First-principles data

formula	symmetry	case	measured	theory	volume [Å³/atom]
orthorhombic TiTaSi<sub>2</sub>	Cmmm, orthorhombic	-	-	LAK	15.5
hexagonal LaYCl<sub>6</sub>	P-6, hexagonal	(0001) plane strained biaxially by +2%	-	DFT (PBE)	26.2
tetragonal Pt<sub>3</sub>P	I-4, tetragonal	-	-	DFT (PBE)	15.6
BAl3N4	Pm	-	-	PET-MAD-S 1.6 (machine-learned potential)	9.2
orthorhombic IrRu<sub>2</sub>NbO<sub>8</sub>	Imm2, orthorhombic	under an applied pressure of 2.5 GPa	-	r2SCAN meta-GGA	10.8
monoclinic GaInS<sub>3</sub>	Cm, monoclinic	(010) plane strained biaxially by -0.75%	-	DFT-LDA	20.2
cubic CoFe<sub>7</sub>	Im-3m, cubic	(001) plane strained biaxially by +1.2%	-	EAM (force field)	11.7
trigonal ordered Ga<sub>0.25</sub>Al<sub>0.75</sub>N	P3m1, trigonal	(0001) plane strained biaxially by -0.5%	-	PET-MAD-S 1.6 (machine-learned potential)	10.6
InTi<sub>2</sub>C MAX phase	-	(11-20) plane strained biaxially by -1.5%	-	PET-OMAD-S (machine-learned potential)	14.3
trigonal ordered In<sub>0.75</sub>Ga<sub>0.25</sub>Se<sub>0.75</sub>S<sub>0.25</sub>	P3m1, trigonal	(0001) plane strained biaxially by -1%	-	PET-OMAD-S+D3(BJ) (machine-learned potential)	25.3
orthorhombic Ta<sub>2</sub>O<sub>5</sub>	Pbam, orthorhombic	-	Ta2O5 (Pmmm): volume = 12.73 Å³/atom (diffraction)	DFT-LDA	16.7
monoclinic VCa<sub>2</sub>TeO<sub>6</sub>	C2/m, monoclinic	-	-	SevenNet-l3i5 (machine-learned potential)	12.8
Al3GaSb2As2	Fmm2	-0.8% biaxial strain in the (001) plane	-	DFT (PBE)	26.6
rocksalt HfN	-	-	volume = 11.53 Å³/atom (diffraction)	PET-MAD-S 1.6 (machine-learned potential)	11.6
hcp Ag	-	-	volume = 17.81 Å³/atom (diffraction)	EAM (force field)	17.1
orthorhombic Al<sub>6</sub>Ti<sub>2</sub>Ta	C222, orthorhombic	-	-	EAM (force field)	17.7
MgAg2	Immm	-2.25% uniaxial strain along [001]	-	r2SCAN meta-GGA	17.6
cubic SrH<sub>2</sub>	Fm-3m, cubic	-	SrH2 (Pnma): volume = 14.93 Å³/atom (293 K, diffraction)	r2SCAN meta-GGA	16.8
hexagonal MoTaN<sub>2</sub>	P-6, hexagonal	-	-	DFT (PBEsol)	11.0
monoclinic RuNbSr<sub>2</sub>O<sub>6</sub>	C2/m, monoclinic	-	-	MACE-MPA-0 (machine-learned potential)	13.1
rocksalt CaO	Fm-3m, cubic	under an applied pressure of 8 GPa	CaO (Fm-3m) at ambient pressure: volume = 13.92 Å³/atom (298 K, diffraction)	r2SCAN meta-GGA	13.1
InGaAl2N4	Pm	-2.4% biaxial strain in the (010) plane	-	DFT (PBEsol)	11.5
orthorhombic Sb<sub>3</sub>O<sub>7</sub>F	Cmmm, orthorhombic	(010) plane strained biaxially by +1%	-	PET-OMat-S (machine-learned potential)	12.6
cubic RbPbI3	Pm-3m	-	-	DFT (PBEsol)	48.9
hexagonal TiSiO<sub>4</sub>	P-6m2, hexagonal	ε_[11-20] = +1%, uniaxial	-	rigid-ion Morse (force field)	20.1
hexagonal Ga<sub>2</sub>Co<sub>4</sub>O<sub>7</sub>	P6<sub>3</sub>/mmc, hexagonal	-	-	PBE+U	11.6
ilmenite (TiFeO<sub>3</sub>)	-	-	volume = 10.53 Å³/atom (diffraction)	PET-OMat-S (machine-learned potential)	10.9
monoclinic ordered GeS<sub>0.375</sub>Se<sub>0.625</sub>	C2/m, monoclinic	-	-	PET-OMat-S (machine-learned potential)	21.8
Cd4AlVO8	P2/m	-	-	SevenNet-l3i5 (machine-learned potential)	12.0
Pb2HfTiO6	P4/mmm	-	-	PBE+U	13.5
tetragonal WO<sub>3</sub>	P4/ncc, tetragonal	ε_[110] = +1.5%, uniaxial	unstrained WO3 (P4/ncc): volume = 13.74 Å³/atom (diffraction)	DFT (PBEsol)	13.9
monoclinic In<sub>2</sub>Sc<sub>2</sub>YN<sub>5</sub>	Cm, monoclinic	-	-	DFT (PBEsol)	12.4